First-principles data

## Ti2NbS2Se4 (P3m1, trigonal)
rev-vdW-DF2 results
enthalpy of formation: -1.16 eV atom⁻¹

## InGa4P2Sb3 (R3m, rhombohedral), ε_biax = +1.5% in the (0001) plane
PBE+D3(BJ) results
calculated energy band gap: 0.00 eV

## BaMg14Ga (Amm2, orthorhombic), ε_biax = -0.5% in the (010) plane
DFT-LDA results
lattice parameter a: 10.12 Å
lattice parameter b: 6.324 Å
unit cell dimension c: 11.53 Å
density: 2.464 g/cc
nearest-neighbor distance averaged over all atoms: 3.017 Å
minimum first-shell distance around Mg: 2.823 Å

## wurtzite gallium arsenide, +1.5% axial strain in the [0001] direction
HSE06@PBE results
calculated energy band gap: 0.95 eV
experimental value: unstrained GaAs (phase not stated): band gap 1.43 eV (near room temperature)

## SnHfSi2O8 (Pmmm, orthorhombic)
r²SCAN+rVV10 results
directionally averaged hole effective mass (harmonic mean): 1.492 m_e

## Ga4TeSeS2 (P3m1)
DFT-LDA results
Hill shear modulus: 24.23 GPa
E_Hill: 59.93 GPa
second-order elastic constant C11: 103.7 GPa
second-order elastic constant C12: 29.73 GPa
second-order elastic constant C13: 16.55 GPa

## Sn2Ge2SSe3 (Pm, monoclinic), shear strain of +2.25% between the [001] and [100] directions
r²SCAN+rVV10 results
directionally averaged hole effective mass (harmonic mean): 0.421 m_e
total energy per atom referenced to zero strain: 0.804 meV atom⁻¹
σ_shear: 0.458 GPa

## BaSrPt2As2 (P-3m1, trigonal), -3% axial strain in the [11-20] direction
GGA-PBEsol results
DOS within ~0.2 eV of EF: 0.625 states/eV per atom
total energy per atom referenced to zero strain: 7.053 meV atom⁻¹
uniaxial stress (+ tensile, − compressive): -2.855 GPa

## Mg3Zn2O5 (R-3m), -1.5% biaxial strain in the (0001) plane
MACE-MPA-0+D3(BJ) (machine-learned potential) results
total energy per atom referenced to zero strain: 4.922 meV atom⁻¹
average in-plane stress (tensile positive): -5.563 GPa

## Ga6Al2NP7 (Pm), +1.6% biaxial strain in the (100) plane, other dimensions held
rSCAN results
calculated energy band gap: 1.00 eV

## Ta3NbTi2C6 (Pm)
GGA-PBE results
enthalpy of formation: -0.77 eV atom⁻¹

## PtAg (Pm, monoclinic)
GGA-PBEsol results
DOS within ~0.2 eV of EF: 0.596 states/eV per atom

## ZrHfO4 (P4/mmm, tetragonal), at p = 15 GPa
MACE-MPA-0 (machine-learned potential) results
remark: without LO-TO splitting
highest-frequency Γ mode without LO–TO splitting: 707 1/cm

## InB3P4 (R3m, rhombohedral)
GGA-PBE results
calculated energy band gap: 0.00 eV

## TaW3Se8 (Imm2, orthorhombic)
rev-vdW-DF2 results
enthalpy of formation: -0.61 eV atom⁻¹

## Pb2RuTaO6 (P4/mmm, tetragonal)
GGA-PBE results
average volume per atom: 13.2 A^3/atom

## potassium peroxide (P-62m, hexagonal)
PET-OMat-S (machine-learned potential) results
average volume per atom: 18.9 A^3/atom
experimental value: KO (Cmce): volume 19.10 Å³/atom (diffraction)

## yttrium orthoaluminate (Imma, orthorhombic), ε_biax = -1% in the (001) plane
GLLB-SC results
directionally averaged hole effective mass (harmonic mean): 1.130 m_e

## cubic silicon nitride, +1.5% (001) biaxial strain, out-of-plane dimension fixed
MACE-MPA-0 (machine-learned potential) results
total energy per atom referenced to zero strain: 9.204 meV atom⁻¹
average in-plane stress (tensile positive): 11.20 GPa

## V3Mn3Sn2 (Pm, monoclinic)
GGA-PBEsol results
DOS within ~0.2 eV of EF: 0.800 states/eV per atom
spin polarization ratio near the Fermi energy: 6.74 %
largest local magnetic moment (spin contribution): 1.643 μ_B

## In2SeS (R3m, rhombohedral)
GW (G₀W₀@PBE) results
calculated energy band gap: 1.17 eV

## NaVS2 (P-3m1, trigonal)
GGA-PBEsol results
DOS within ~0.2 eV of EF: 1.056 states/eV per atom
mean magnitude of the group velocity on the Fermi surface: 0.863 10⁵ m/s
spin polarization ratio near the Fermi energy: 98.05 %
largest local magnetic moment (spin contribution): 1.796 μ_B
ΔE (vs. R3m phase): -9.19 meV atom⁻¹

## Fe2InO4 (R-3m, rhombohedral), antiferromagnetic order between adjacent (10-10) planes
GGA-PBEsol results
remark: doubtful
energy relative to the ferromagnetically initialized state: -185.4 meV per Fe atom

## 2H-silicon carbide (P63mc, hexagonal), wurtzite starting geometry
GGA-PBEsol results
calculated energy band gap: 2.13 eV
experimental value: band gap 3.2 eV (2H)

## ScBa2TaO6 (P4/mmm), P4/mmm order with 33% unlike pairs
SevenNet-0 (machine-learned potential) results
energy relative to the Pmm2 ordering: 0.662 meV atom⁻¹

## YLuAl2O6 (P-3m1, trigonal)
GGA-PBEsol results
enthalpy of formation: -3.41 eV atom⁻¹

## potassium strontium vanadate (Pnma, orthorhombic), ε_biax = -3% in the (100) plane
GGA-PBE results
lattice parameter a: 7.678 Å
lattice parameter b: 5.751 Å
unit cell dimension c: 9.777 Å
density: 3.718 g/cc
nearest-neighbor distance averaged over all atoms: 1.971 Å
minimum first-shell distance around Sr: 2.537 Å
experimental value: KSrVO4 (Pnma): a = 7.4, b = 5.812, c = 9.961 Å (diffraction, on the paper's own axes)

## NaYBi (I4/mmm)
GGA-PBE results
average volume per atom: 29.6 A^3/atom

## HfMoTi2O8 (Cmmm, orthorhombic)
optB88-vdW results
remark: doubtful: it includes the strain energy of another functional's geometry
enthalpy of formation: -3.24 eV atom⁻¹

## K4CdP2 (R-3m, rhombohedral), using the K4ZnP2 cell parameters
HSE06@PBE results
calculated energy band gap: 1.64 eV

## stannite-type Cu2CdSnTe4
HSE results
calculated minimum direct band gap: 0.620 eV

## SrLiSn (P63/mmc)
PBEsol+SOC results
DOS within ~0.4 eV of EF: 0.231 states/eV per atom